Computed values

| Formula | Symmetry | System | Functional | Remark | Result | expt. |
|---|---|---|---|---|---|---|
| skippenite (Bi$_2$Se$_2$Te) | - | biaxially strained by +0.75% in the (0001) plane | PET-OMat-S+D3(BJ) (machine-learned potential) | - | lowest zone-center optical phonon frequency (negative if imaginary) 40.70 cm^-1 | - |
| orthorhombic MgZn$_2$Al$_3$ | Cmmm | - | PBEsol+D3(BJ) | - | density of states N(E) averaged over approximately E$_F$ ± 0.2 eV 0.349 states/eV per atom | - |
| trigonal ordered Mg$_{0.5}$Zn$_{0.5}$S | P3m1 | biaxially strained by +1.2% in the (0001) plane | PBEsol | - | calculated band gap E$_g$ 2.29 eV | - |
| stannite Ag2CdGeSe4 | I-42m | - | r²SCAN | - | density 5.624 g/cm³; mean nearest-neighbour (NN) spacing 2.487 angstrom; cell parameter a 5.892 angstrom; unit cell dimension c 12.19 angstrom; avg. NN distance at the Ge site (4 neighbors) 2.387 angstrom | - |
| orthorhombic Ga$_4$NAs$_3$ | Amm2 | cell parameters taken from Al$_4$NAs$_3$ | GFN1-xTB (tight binding) | doubtful: it relaxed to a cell whose proportions differ from the given one's by over 8%; without LO-TO splitting | highest-frequency Γ mode without LO–TO splitting 413 cm^-1 | - |
| Au3CoNi2O6 | C2/m | - | PBEsol | not the ground state | V/N 11.0 Å³ per atom | - |
| monoclinic Y$_2$Co$_2$RhGe | C2/m | - | N12-SX | - | density of states N(E) averaged over approximately E$_F$ ± 0.2 eV 0.428 states/eV per atom | - |
| SiN2 | Pa-3 | -1.2% biaxial strain in the (001) plane | MACE-MPA-0 (machine-learned potential) | - | energy difference ΔE with respect to the unstrained lattice 4.607 meV/atom; average in-plane normal stress (+ tensile, − compressive) -8.726 GPa | - |
| orthorhombic Ga (elemental gallium) | Cmcm | - | PET-OMAD-S (machine-learned potential) | - | V/N 17.9 Å³ per atom | volume = 18.68 Å³/atom (257 K, diffraction) |
| cubic ScCo$_2$In | Fm$\bar{3}$m | - | MS2 | - | enthalpy of formation -0.31 eV atom⁻¹ | - |
| rock-salt calcium monotelluride | Fm$\bar{3}$m | - | r²SCAN | - | cell parameter a 6.390 angstrom; density 4.269 g/cm³; mean nearest-neighbour (NN) spacing 3.195 angstrom; mean nearest-neighbour (NN) distance of calcium for a coordination number of 6 3.195 angstrom | a = 6.34 Å (rock-salt, 298 K), density = 4.33 g/cm³ (B1) |
| cubic LiNi$_4$Sb | F$\bar{4}$3m | - | PET-OMat-S (machine-learned potential) | - | enthalpy of formation -0.11 eV atom⁻¹ | - |
| tetragonal YRh$_2$Sn | I4/mmm | - | HSE06 | - | lowest zone-center optical phonon frequency (negative if imaginary) 122.4 cm^-1 | - |
| monoclinic Sc$_3$GaSe$_4$Te$_2$ | C2 | - | PBEsol | - | V/N 25.7 Å³ per atom | - |
| half-Heusler TaPtGa | - | - | HLE17 | - | electron band mass 0.10 m_e | - |
| KAgN2S6 | R3m | - | rev-vdW-DF2 | doubtful: it relaxed to a cell whose proportions differ from the given one's by over 8% | enthalpy of formation 0.18 eV atom⁻¹ | - |